Calculated properties

[PBE] wurtzite indium antimonide (remark: without LO-TO splitting): highest zone-center phonon = 168 cm⁻¹; vs experiment: InSb (F-43m): highest zone-centre phonon = 184.8 cm⁻¹